{"formula": "wurtzite InAs", "sg": "P63mc", "case": "at 0.5 GPa", "xc": "GGA-PBE", "average volume per atom [A^3/atom]": 29.4, "observed": "InAs (F-43m) at ambient pressure: volume = 27.79 Å³/atom (diffraction)"}
{"formula": "Mg10GeBi", "sg": "C2, monoclinic", "xc": "GGA-PBE", "average volume per atom [A^3/atom]": 22.9}